Calculated properties

crystal; space group; system; observed; functional; remark; result
MgSc2ZrO; P4/mmm, tetragonal; -; -; hybrid DFT (HSE06); -; lowest ω_opt(Γ) (< 0 if imaginary) 196.1 cm-1
Au3ZnGa2; P4/mmm; -; -; optB88-vdW; doubtful: it includes the strain energy of another functional's geometry; E_form -0.10 eV atom⁻¹
Nb3Ni2; I4/mmm, tetragonal; -; -; hybrid DFT (HSE06); -; lowest ω_opt(Γ) (< 0 if imaginary) 113.6 cm-1
Cs2AgAuTe2; P-6m2, hexagonal; +0.5% uniaxial strain along [0001]; -; hybrid DFT (HSE06); -; calculated Eg 0.29 eV
magnesium oxide; Fm-3m, cubic; +0.5% uniaxial strain along [111]; unstrained MgO (rocksalt, Fm-3m): highest zone-centre phonon 401 cm⁻¹ (powder, IR absorption); DFT (r2SCAN); without LO-TO splitting; top zone-centre optical mode 404 cm-1
BaAg2SiS2Te2; C2, monoclinic; +2.4% biaxial strain in the (001) plane, other dimensions held; -; DFT-PBEsol; -; "E(ε) − E(0) 5.734 meV/atom; mean in-plane stress σ∥ (positive = tensile) 1.417 GPa"
Ag6AsPS8; Pm, monoclinic; -; -; CHGNet 0.3.0 (machine-learned potential); -; average volume per atom 23.0 Å³ per atom
Nb2Ta2CN3; P3m1, trigonal; -; -; optB88-vdW; -; electronic DOS in a window of about ±0.2 eV centered on the Fermi energy 0.536 states/eV per atom
CrB-type YGe; Cmcm, orthorhombic; -2.4% uniaxial strain along [100]; -; r2SCAN+SOC; doubtful; E(ε) − E(0) 4.842 meV/atom
RbReCl6; R-3, rhombohedral; +1% biaxial strain in the (10-10) plane; -; SevenNet-0 (machine-learned potential); -; average volume per atom 30.5 Å³ per atom
MgTl2SiTe4; I-42m, tetragonal; +1.5% uniaxial strain along [100]; -; DFT (r2SCAN); -; calculated Eg 1.01 eV
GeBi4Te7; P-3m1; +4.5% shear strain between [1-100] and [0001]; -; optB88-vdW; -; lowest ω_opt(Γ) (< 0 if imaginary) -32.25 cm-1
monoclinic silver carbonate; -; -1.5% biaxial strain in the (010) plane; unstrained Ag2CO3 (P21/m): volume 12.57 Å³/atom (diffraction); PET-OMat-S+D3(BJ) (machine-learned potential); -; average volume per atom 12.3 Å³ per atom
Al3PSb2; Imm2, orthorhombic; +3% biaxial strain in the (001) plane; -; DFT (r2SCAN); -; "largest Sb–ligand distance in the first coordination shell 2.712 Å; lattice strain Δd/d0 of the (001) planes -2.977 %"
ScInS2; P6_3/mmc, hexagonal; -; -; DFT (r2SCAN); -; "hole eff. mass (directional harmonic avg.) 0.298 m0; total energy with respect to the R3m structure -14.41 meV/atom"
YTiInAl; P4mm, tetragonal; on the lattice of YScInAl; -; DFT (r2SCAN); -; net spin moment 0.27 μB per atom
ZrSiC2; P3m1, trigonal; +1.2% biaxial strain in the (0001) plane; -; QSGW; -; calculated Eg 1.50 eV
CdHg3TeSe3; Cm, monoclinic; -; -; DFT (r2SCAN); -; average volume per atom 30.8 Å³ per atom
ZnN2; C2/m; -; -; r2SCAN+rVV10; -; average volume per atom 13.4 Å³ per atom
YZrP2; R-3m, rhombohedral; -; -; DFT-PBEsol; -; "elastic stiffness c13 85.57 GPa; elastic stiffness c33 184.7 GPa; elastic stiffness c44 102.2 GPa; directionally averaged bare plasma frequency 5.009 eV; unscreened plasma energy in the basal plane 5.053 eV; Drude plasma frequency for light polarized along c 4.921 eV"
Cd3HgSe4; P-43m; -; -; OFR2; -; average volume per atom 28.4 Å³ per atom
BaMgZn; P4/nmm; -; -; DFT-PBEsol; -; calculated Eg 0.00 eV
SnWSe2Te2; P3m1, trigonal; -; -; SCAN; doubtful: it includes the strain energy of another functional's geometry; E_form -0.05 eV atom⁻¹
TaAl2Cu; P4/mmm, tetragonal; -; -; DFT (r2SCAN); -; "(ρλ)_ab 16.83 10⁻¹⁶ Ω m²; ρ0 × λ (∥ c) 13.95 10⁻¹⁶ Ω m²"
Be3CdSe2Te2; R3m, rhombohedral; -; -; r2SCAN+SOC; -; average volume per atom 22.7 Å³ per atom
MgCd2CuO4; R3m; -; -; PET-OMat-S (machine-learned potential); without LO-TO splitting; top zone-centre optical mode 560 cm-1
SiN2; Pa-3, cubic; +1.5% uniaxial strain along [110]; -; DFT (r2SCAN); -; "density ρ 4.207 g/cc; mean distance to the closest neighbouring atom 1.613 Å; minimum first-shell distance around Si 1.888 Å; largest Si–ligand distance in the first coordination shell 1.912 Å; average lateral strain -0.148 %"
CsH2N; P1, triclinic; -; -; DFT-PBEsol; -; average volume per atom 18.5 Å³ per atom
Fr2TiCl6; Fm-3m, cubic; -; -; r2SCAN+D3(BJ); -; E_form -2.18 eV atom⁻¹
CdSiN2; I-42d; at 5 GPa; -; HISS+SOC; -; calculated Eg 3.93 eV
ZnZrPbO5; P-1, triclinic; -; -; BLYP; doubtful: it includes the strain energy of another functional's geometry; E_form -1.95 eV atom⁻¹
MgLu2SiO6; R-3; -; -; BEEF-vdW; -; E_form -3.13 eV atom⁻¹